DFT results

Mn₂Fe₃Ni₇ (Fmmm, no. 69), point defect Ag_Ni (next to 4 Fe, 4 Mn and 4 Ni), 7.14% Ag; r2SCAN; cell length a 5.238 Å; b-axis length 6.874 Å; cell parameter along the c axis 15.75 Å; average bond length at the dopant site (12 nearest neighbors) 2.632 Å; relative change in volume per atom 2.741 %
Sc₂Te₃, 2D sheet; PBEsol; cell length a 4.067 Å; geometric thickness (center to center of the outermost atoms) 6.841 Å
TiNbSi₄ (Amm2, no. 38); PBEsol; cell length a 3.576 Å; b-axis length 3.523 Å; cell parameter along the c axis 13.58 Å; D_calc 4.913 g/cm³; average distance from each atom to its closest neighbor 2.501 Å; shortest interatomic distance d_min 2.409 Å
Co₂FeSi (Fm-3m, no. 225), vanadium substituting for Fe, 1 in 8; PBEsol; cell length a 5.558 Å; average bond length at the dopant site (8 nearest neighbors) 2.424 Å; relative change in volume per atom 0.497 %
ordered In₀.₈₇₅Ga₀.₁₂₅Te₀.₁₂₅Se₀.₈₇₅ (P3m1, no. 156); PBE+D3(BJ); cell length a 4.042 Å; cell parameter along the c axis 33.22 Å
Ti₂AlN MAX phase; PBEsol; cell length a 2.968 Å; cell parameter along the c axis 13.54 Å; vs observed: a = 2.989, c = 13.615 Å (powder, XRD)
Cs₃TaO₈ (I-42m, no. 121); r2SCAN; cell length a 7.442 Å; cell parameter along the c axis 8.291 Å; vs observed: a = 7.38, c = 8.36 Å (K3CrO8 type)
bcc Fe (Im-3m, no. 229); r2SCAN; cell length a 2.863 Å; vs observed: a = 2.87 Å (α)